{"compound": "ZnAl2Se4", "space_group": "I-4", "method": "PET-OMat-S+D3(BJ) (machine-learned potential)", "mean atomic volume [Å³/atom]": 24, "lab value": "volume = 23.58 Å³/atom (diffraction)"}
{"compound": "Ga4P3Sb", "space_group": "R3m, no. 160", "method": "GGA-PBEsol", "mean atomic volume [Å³/atom]": 22}